formula; symmetry; system; measured; theory; result
Mg2Cd2Se3Te; Pm, No. 6; -; -; DFT (PBEsol); calculated smallest direct gap 1.018 eV
Ca4SeS2Te; Pmmm, No. 47; -; -; DFT (r2SCAN); calculated smallest direct gap 2.257 eV
Ba2AuP; Fm-3m; -; -; GW (G₀W₀@r2SCAN); calculated smallest direct gap 1.394 eV
ordered SnS1.5Se0.5; Ima2, No. 46; (001)-plane biaxial strain: -3%, cell clamped out of plane; -; hybrid DFT (HSE06); calculated smallest direct gap 1.361 eV
Ba2CN2Cl2; C2/m, No. 12; -; -; hybrid DFT (HSE06); calculated smallest direct gap 5.398 eV
strontium hexafluorotitanate; R-3m, No. 166; biaxial ε∥ = -0.75%, (0001) plane; -; SOGGA; calculated smallest direct gap 4.457 eV
SrCu2Te2; I4/mmm, No. 139; uniaxial [100] strain of +2.4%; -; HSE12s+SOC; "calculated smallest direct gap 1.213 eV; energy relative to the unstrained cell 3.693 meV/atom; uniaxial stress, positive in tension 1.953 GPa"
Na3In2GaO6; P-31m; +1% uniaxial strain along [0001]; -; evGW0@r2SCAN; calculated smallest direct gap 4.244 eV
Al2PBi; I-42d, No. 122; -; -; WC; calculated smallest direct gap 0.853 eV
cadmium silicon phosphide chalcopyrite; -; biaxial ε∥ = -1.5%, (001) plane; unstrained CdSiP2 (chalcopyrite, I-42d): smallest direct gap = 2.75 eV (300 K, A, B, C transitions unresolved, electroreflectance); hybrid DFT (HSE06); calculated smallest direct gap 2.192 eV
TlGeSbI6; P312, No. 149; -; -; hybrid DFT (HSE06); calculated smallest direct gap 2.183 eV
KZrAsO5; C2/c, No. 15; -; -; AM05; calculated smallest direct gap 2.776 eV
sulphur trioxide; P2_1/c, No. 14; biaxial ε∥ = +1%, (010) plane; -; HSE06+D3(BJ); calculated smallest direct gap 7.846 eV
ordered Si0.5Ge0.5; P6_3mc, No. 186; biaxial ε∥ = +1%, (10-10) plane; -; hybrid DFT (HSE06); "calculated smallest direct gap 1.254 eV; energy relative to the unstrained cell 2.621 meV/atom; mean in-plane stress, positive in tension 1.941 GPa"
ordered ZnS0.5Te0.5; R3m, No. 160; biaxial ε∥ = +1%, (10-10) plane; -; hybrid DFT (HSE06); calculated smallest direct gap 1.161 eV
PbGe2Te3; Cm, No. 8; biaxial ε∥ = -2%, (001) plane; -; vdW-DF3-opt1; calculated smallest direct gap 0.884 eV
Bi4S4I3Cl; Cm; -; -; r2SCAN+D3(BJ); calculated smallest direct gap 2.003 eV
wurtzite-stannite ZnAg2SiS4; -; -; ZnAg2SiS4 (monoclinic, Pc): band gap = 3.28 eV (direct); hybrid DFT (HSE06); calculated smallest direct gap 2.585 eV
AgCuAl2Te4; I-4, No. 82; -; -; CAM-B3LYP; calculated smallest direct gap 4.547 eV
CuAu-ordered copper indium sulfide; P-4m2, No. 115; biaxial ε∥ = +3%, (110) plane; unstrained CuInS2 (chalcopyrite, I-42d): band gap = 1.55 eV (single crystal, optical absorption); hybrid DFT (HSE06); "calculated smallest direct gap 1.087 eV; energy relative to the unstrained cell 8.064 meV/atom; mean in-plane stress, positive in tension 1.954 GPa"
CdHgZn2S4; Cm; at 6 GPa; -; DD-r2SCANH; calculated smallest direct gap 2.599 eV
Ga3SnCN3; Pm; -; -; DD-r2SCANH; calculated smallest direct gap 2.042 eV
Cd5S3Te2; I-4m2; -2.25% uniaxial strain along [001]; -; rev-vdW-DF2; calculated smallest direct gap 0.372 eV
Rb2NaTa3O9; P-3m1, No. 164; using the K2NaTa3O9 cell parameters; -; hybrid DFT (HSE06); calculated smallest direct gap 3.843 eV
α-sodium borohydride; F-43m, No. 216; -; -; DFT-LDA; calculated smallest direct gap 6.304 eV
rhombohedral double perovskite Ba2BiSbO6; -; -; -; DD-RSH-CAM; calculated smallest direct gap 4.943 eV
YGaN2; P-4m2, No. 115; uniaxial [100] strain of +1%; -; DFT-LDA; calculated smallest direct gap 1.817 eV
W4S5Se3; P3m1; at 1 GPa; -; HISS+SOC; calculated smallest direct gap 0.739 eV
ringwoodite (magnesium orthosilicate); -; uniaxial [111] strain of +3%; unstrained Mg2SiO4 (forsterite, Pnma): optical gap = 7.5 eV (single crystal, onset of absorption, possibly excitonic, band gap may be higher, optical transmission); DD-RSH-CAM; calculated smallest direct gap 8.875 eV
MgY2ZrN4; I-42m, No. 121; using the MgIn2ZrN4 cell parameters; -; r2SCAN+D3(BJ)-ATM; calculated smallest direct gap 2.545 eV
MgAl2Se4; Cccm; -; -; TPSS; calculated smallest direct gap 1.891 eV
YZrTaO6; P4_2nm, No. 102; -; -; hybrid DFT (HSE06); calculated smallest direct gap 4.970 eV